DFT results

Task: estimate the PBEsol on HSE06 bands + spin-orbit coupling result for hexagonal CdTe (-0.75% (11-20) biaxial strain).
Answer: electron mobility at 300 K (mean over directions) 1202 cm²/(V s), electron mobility at 300 K (in the strained plane, on average) 1207 cm²/(V s), electron mobility at 300 K (normal to the strained plane) 1192 cm²/(V s), hole mobility at 300 K (mean over directions) 81.37 cm²/(V s), hole mobility at 300 K (in the strained plane, on average) 87.17 cm²/(V s) and hole mobility at 300 K (normal to the strained plane) 69.76 cm²/(V s)
In experiments on unstrained CdTe (phase not stated), the hole mobility is 100 cm²/(V s) (298 K, intrinsic, nominal value). In experiments on unstrained CdTe (zincblende, F-43m), the electron mobility is 1000 cm²/(V s) (300 K).

Q: What does DFT-PBEsol give for BaRh2Zn3 (P6/mmm, hexagonal)?
A: The calculated band gap is 0.00 eV.

Task: estimate the DFT-PBEsol result for Zr8Pt2CuNi (I4/mmm, tetragonal).
Answer: density of states within about 0.4 eV of the Fermi level 0.756 states/eV per atom, shear modulus (Hill average) 48.16 GPa, Young's modulus (Hill average) 129.2 GPa, highest zone-centre vibration of the computed cell 227.4 cm⁻¹, energy of mixing from Zr4PtCu and Zr4PtNi in the P4/mmm structure 5.664 meV/atom and Poisson's ratio (Hill average) 0.342

Task: estimate the rVV10 result for MgVI4 (R-3m, rhombohedral) (ε_[11-20] = +1.2%, uniaxial) (remark: without LO-TO splitting).
Answer: top optical phonon 265 cm⁻¹

Q: What does HISS give for YZn2SbO6 (R3, rhombohedral)?
A: The calculated band gap is 5.27 eV.

Q: What does DFT-HSE06 give for Ag3Mg2BiO6 (C2/m, monoclinic)?
A: The calculated smallest direct gap is 1.571 eV.

Task: estimate the DFT-HSE06 result for ScVO4 (P2/c).
Answer: calculated band gap 3.33 eV
Experimentally, ScVO4 (I41/amd) has an optical gap of 3.49 eV (77 K, lowest band of the luminescence excitation spectrum).

Task: estimate the DFT-PBEsol result for W2NbB2 (P4/mbm).
Answer: elastic constant C33 548.1 GPa, elastic constant C44 204.7 GPa, Poisson's ratio (Hill average) 0.252, longitudinal speed of sound in a polycrystal 6.415 km/s, transverse speed of sound in a polycrystal 3.695 km/s and elastic Debye temperature 538.2 K

Q: What does DFT-HSE06 give for LaScCu2Ga2 (P-3m1, trigonal) (under 3 GPa pressure)?
A: The density of states within about 0.2 eV of the Fermi level is 0.402 states/eV per atom.

Q: What does DFT-PBEsol give for B4 MgSe (-0.75% (11-20) biaxial strain)?
A: The static permittivity is 7.3.

Q: What does r2SCAN+SOC give for Ta2MoLi (P4/mmm, tetragonal)?
A: The density of states within about 0.2 eV of the Fermi level is 0.739 states/eV per atom and the mean Fermi velocity is 3.639 10⁵ m/s.

Q: What does optPBE-vdW give for CdAl2Te4 (P4/nbm, tetragonal)?
A: The lowest optical phonon at the zone centre (negative if imaginary) is -52.50 cm⁻¹.

Task: estimate the PET-MAD-S 1.6 (machine-learned potential) result for NiAuPb2 (P-3m1) (-2.4% biaxial strain in the (10-10) plane) (remark: without LO-TO splitting).
Answer: top optical phonon 224 cm⁻¹

Q: What does DFT-PBEsol give for Ba2HfZrO6 (P4/mmm, tetragonal)?
A: The volume is 14.5 Å³ per atom.

Q: What does DFT-r2SCAN give for Cd2YSbO6 (R3)?
A: The lowest optical phonon at the zone centre (negative if imaginary) is 89.42 cm⁻¹, the mean electronic relative permittivity is 4.175, the long-wavelength refractive index (mean over directions) is 2.043 and the birefringence (extraordinary less ordinary index) is -0.054.

Q: What does DFT-PBEsol give for Ag5InGe (P4/mmm, tetragonal) (remark: without LO-TO splitting)?
A: The top optical phonon is 196 cm⁻¹.

Task: estimate the BLYP+U result for BeZn2Te3 (Imm2, orthorhombic).
Answer: lowest optical phonon at the zone centre (negative if imaginary) 58.05 cm⁻¹, mean electronic relative permittivity 8.408 and long-wavelength refractive index (mean over directions) 2.900

Q: What does PET-MAD-S 1.6 (machine-learned potential) give for Cd8SeTe7 (P-42m, tetragonal)?
A: The lowest optical phonon at the zone centre (negative if imaginary) is 29.35 cm⁻¹.

Q: What does PET-OMAD-S (machine-learned potential) give for Sr2Sn4SbAs3 (Cm, monoclinic)?
A: The shear modulus (Hill average) is 28.86 GPa, the Young's modulus (Hill average) is 70.27 GPa, the highest zone-centre vibration of the computed cell is 174.9 cm⁻¹, the energy of mixing from SrSn2Sb2 and SrSn2As2 in the R-3m structure is 8.680 meV/atom, the Poisson's ratio (Hill average) is 0.218 and the longitudinal speed of sound in a polycrystal is 3.689 km/s.

Q: What does SevenNet-l3i5 (machine-learned potential) give for SnGe5 (P3m1, trigonal)?
A: The lowest optical phonon at the zone centre (negative if imaginary) is 45.01 cm⁻¹.

Task: estimate the DFT (LDA) result for SrAg3Al2 (P6/mmm) (remark: doubtful).
Answer: density of states within about 0.4 eV of the Fermi level 0.441 states/eV per atom

Task: estimate the N12 result for Hg2Ge2N3As (C2, monoclinic).
Answer: energy of formation 0.40 eV per atom

Q: What does r2SCAN+rVV10 give for Cd3ZnS3Te (Pm, monoclinic)?
A: The energy of formation is -0.77 eV per atom.

Q: What does r2SCAN+rVV10 give for In4AlAs2Sb3 (Cm, monoclinic)?
A: The volume is 30.7 Å³ per atom.